Computed values

MS-B86bl gives Cr3FeAl4 [P4/mmm] (remark: not the ground state) a net spin moment of 1.28 Bohr magnetons per atom.

HSE06 predicts that AgCuInMg [F-43m, cubic] has a DOS within ~0.2 eV of E<sub>F</sub> of 0.172 states/eV per atom and a ⟨v<sub>F</sub>⟩ of 16.13 10⁵ m/s.

PET-MAD-S 1.6 (machine-learned potential) gives Sc2SSe2 [C2/m] an average volume per atom of 23.2 A^3/atom.

r2SCAN gives O<sub>6</sub>PbSSr [P312, trigonal] (remark: doubtful) a harmonic mean of the directional hole effective masses of 4.690 m₀.

BEEF-vdW predicts that KSmTe<sub>2</sub> [R-3m, rhombohedral] has a net spin moment of 1.26 Bohr magnetons per atom.

GFN1-xTB (tight binding) gives AsB<sub>4</sub>P<sub>2</sub>Sb [Amm2, orthorhombic] (under 7.5 GPa) an average volume per atom of 12.8 A^3/atom.

r²SCAN+SOC gives MoAl4 [I4/m] a DOS within ~0.2 eV of E<sub>F</sub> of 0.478 states/eV per atom.

r2SCAN gives Al<sub>6</sub>Hf<sub>2</sub>Ti<sub>3</sub>Zr [C2/m, monoclinic] a formation energy per atom of -0.43 eV/atom.

HSE06 predicts that CoFI [P2<sub>1</sub>/m, monoclinic] has a net spin moment of 1.00 Bohr magnetons per atom.

SevenNet-0 (machine-learned potential) gives Pb<sub>5</sub>SeTe<sub>4</sub> [R-3m, rhombohedral] a C44 of 32.86 GPa, a Hill-averaged Poisson ratio of 0.272, an aggregate compressional wave velocity V<sub>P</sub> of 2.901 km s⁻¹, a polycrystalline shear wave velocity of 1.623 km s⁻¹ and a Debye temperature from elastic wave velocities of 165.5 K.

HSE06 gives PbPtS<sub>3</sub>Te [P3m1, trigonal] a DOS within ~0.2 eV of E<sub>F</sub> of 0.288 states/eV per atom.

HSE06 gives Al<sub>2</sub>NiRh [Pmma, orthorhombic] a calculated energy band gap of 0.00 eV.

AM05+SOC predicts that antiperovskite Ca<sub>3</sub>OSn [Pm-3m, cubic] has an average volume per atom of 22.0 A^3/atom. As measured, Ca3OSn (Pm-3m) has a volume of 22.59 Å³/atom (diffraction).

r2SCAN predicts that CoCu<sub>2</sub>Ru<sub>2</sub> [Immm, orthorhombic] has a lowest zone-center optical phonon frequency (negative if imaginary) of 99.94 1/cm.

DD-PBE0 gives GaTaO4 [C2/m] a calculated direct gap E<sub>g</sub>,dir of 6.883 eV.

r2SCAN predicts that Ag<sub>2</sub>InSb<sub>2</sub>Sn [R3m, rhombohedral] has a lowest zone-center optical phonon frequency (negative if imaginary) of 33.26 1/cm.

HSE06 gives Cu<sub>2</sub>S<sub>2</sub>Se<sub>2</sub>SiZn [Fmm2, orthorhombic] (-3% equibiaxial strain in (001)) a calculated energy band gap of 2.11 eV.

optB88-vdW gives AgCuInPd [P4mm, tetragonal] (in the unit cell of PdAuAgCu) (remark: doubtful) a ⟨v<sub>F</sub>⟩ of 7.815 10⁵ m/s.

PET-OMat-S (machine-learned potential) predicts that Co<sub>2</sub>GaSc [I4/mmm, tetragonal] has an average volume per atom of 13.3 A^3/atom.

r2SCAN gives In<sub>3</sub>Na<sub>3</sub>S<sub>5</sub>Se [P31m, trigonal] (under 1.5 GPa) an average volume per atom of 21.1 A^3/atom.

PBEsol predicts that TeYZr [P4/nmm, tetragonal] has an electron-phonon resistivity at 300 K of 23.7 μΩ cm.

r2SCAN predicts that HfInZn [P4/nmm, tetragonal] has a c-axis resistivity–mean free path product of 20.36 10⁻¹⁶ Ω m².

r²SCAN+SOC predicts that Nb<sub>3</sub>Pd<sub>8</sub>Ti [Immm, orthorhombic] has a DOS within ~0.4 eV of E<sub>F</sub> of 0.525 states/eV per atom.

HSE06 gives AuIn<sub>2</sub>Nb [P4/mmm, tetragonal] a compression modulus of 128 GPa.

SevenNet-0 (machine-learned potential) gives Mn<sub>4</sub>ScTi [F-43m, cubic] an aggregate compressional wave velocity V<sub>P</sub> of 5.980 km s⁻¹, a polycrystalline shear wave velocity of 2.369 km s⁻¹ and a Debye temperature from elastic wave velocities of 336.7 K.

HSE06 gives Cs<sub>2</sub>FNbO<sub>3</sub> [I4mm, tetragonal] (in the unit cell of Rb<sub>2</sub>NbO<sub>3</sub>F) a calculated direct gap E<sub>g</sub>,dir of 3.889 eV.

PBEsol predicts that GeI<sub>6</sub>InSb [P312, trigonal] has a compression modulus of 16 GPa.

r²SCANh gives HgLi<sub>2</sub>MgN<sub>2</sub> [R3m, rhombohedral] a calculated direct gap E<sub>g</sub>,dir of 0.393 eV.

r2SCAN gives H<sub>6</sub>RuSrZn [R3m, rhombohedral] a calculated energy band gap of 2.55 eV.

HSE06 gives Mg2Cd3Se5 [R-3m] (on the lattice of Mg2Cd3S5) a calculated direct gap E<sub>g</sub>,dir of 1.702 eV.

N12 predicts that L10 CuPd has an average volume per atom of 13.3 A^3/atom. In experiments on CuPd (Pm-3m), the volume is 13.34 Å³/atom (diffraction).

HSE06 predicts that Nb2W3C2N3 [P3m1] has a DOS within ~0.2 eV of E<sub>F</sub> of 0.156 states/eV per atom.